Calculated properties

Task: estimate the PET-OMat-S (machine-learned potential) result for rock-salt YN (space group Fm-3m).
Answer: mean atomic volume 14.7 Å3/atom
In experiments on it, the volume is 14.50 Å³/atom (diffraction).

Task: estimate the PBE+D3(BJ) result for MoSSe (space group Cm) (-3.6% isotropic strain within the (100) plane).
Answer: mean atomic volume 17.5 Å3/atom

Q: What does PBE give for MgPbGe2N4 (space group Cm) (under 7.5 GPa pressure)?
A: The mean atomic volume is 13.4 Å3/atom.

Q: What does rev-vdW-DF2 give for SbBN2 (space group P-3m1)?
A: The mean atomic volume is 14.0 Å3/atom.

Task: estimate the SevenNet-l3i5 (machine-learned potential) result for Au4Li (space group R-3m) (-1.5% biaxial strain in the (0001) plane).
Answer: mean atomic volume 17.2 Å3/atom

Q: What does SevenNet-l3i5+D3(BJ) (machine-learned potential) give for Cs2Sn2Br3I3 (space group Cmmm) (uniaxial [100] strain of -0.5%)?
A: The mean atomic volume is 42.5 Å3/atom.

Q: What does rigid-ion Morse (force field) give for pyrophanite (MnTiO3) (space group R-3)?
A: The mean atomic volume is 11.2 Å3/atom.
As measured, it has a volume of 10.89 Å³/atom (diffraction).

Task: estimate the PET-OMAD-S (machine-learned potential) result for In3AsSb2 (space group I-4m2).
Answer: mean atomic volume 32.4 Å3/atom

Q: What does PET-MAD-S 1.6 (machine-learned potential) give for MgZnO2 (space group C2/m) (-1.5% biaxial strain in the (001) plane)?
A: The mean atomic volume is 9.4 Å3/atom.

Task: estimate the PBEsol result for In (space group R-3m).
Answer: mean atomic volume 26.0 Å3/atom
Experiment gives In (I4/mmm) a volume of 26.02 Å³/atom (diffraction).

Task: estimate the PBEsol result for Zr2VRu3Si3 (space group Amm2) (uniaxial [100] strain of -4.5%).
Answer: mean atomic volume 14.6 Å3/atom

Task: estimate the GFN1-xTB (tight binding) result for W7Mo (space group C2/m) (-2.4% biaxial strain in the (001) plane).
Answer: mean atomic volume 16.7 Å3/atom

Q: What does PBEsol give for α-CsPbCl3?
A: The mean atomic volume is 35.5 Å3/atom.
Experiment gives CsPbCl3 (Pm-3m) a volume of 35.22 Å³/atom (diffraction).

Q: What does GFN1-xTB (tight binding) give for SC16 GaAs (space group Pa-3)?
A: The mean atomic volume is 22.1 Å3/atom.
In the lab, GaAs (F-43m) shows a volume of 22.59 Å³/atom (diffraction).

Task: estimate the Tersoff (force field) result for 39R-SiC (space group R3m) (+1.5% biaxial strain in the (0001) plane).
Answer: mean atomic volume 10.6 Å3/atom
Measurements on unstrained SiC (P3m1) find a volume of 10.34 Å³/atom (diffraction).

Task: estimate the PBE+U result for Sr2La2V4O11 (space group P1).
Answer: mean atomic volume 13.2 Å3/atom

Q: What does r2SCAN give for Cd6SSe5 (space group P3m1)?
A: The mean atomic volume is 28.3 Å3/atom.

Task: estimate the r2SCAN result for Mg2ScSbO2 (space group I4/mmm) (under 4 GPa pressure).
Answer: mean atomic volume 14.5 Å3/atom

Q: What does PBEsol give for Mg5ZnO6 (space group P4/mmm)?
A: The mean atomic volume is 9.4 Å3/atom.

Q: What does RPBE give for chalcopyrite CuAlS2 (space group I-42d)?
A: The mean atomic volume is 19.3 Å3/atom.
In the lab, it shows a volume of 18.57 Å³/atom (diffraction).

Task: estimate the r2SCAN result for corderoite (Hg3S2Cl2) (space group I213).
Answer: mean atomic volume 26.5 Å3/atom
As measured, it has a volume of 25.52 Å³/atom (diffraction).

Q: What does rVV10 give for SnZnO2 (space group P4mm) (under 6 GPa pressure)?
A: The mean atomic volume is 14.8 Å3/atom.

Task: estimate the PBEsol result for SrAu2Se4 (space group I41/a).
Answer: mean atomic volume 25.2 Å3/atom

Q: What does SevenNet-l3i5+D3(BJ) (machine-learned potential) give for MgCdSn2O6 (space group R3) (+1.5% biaxial strain in the (11-20) plane)?
A: The mean atomic volume is 12.5 Å3/atom.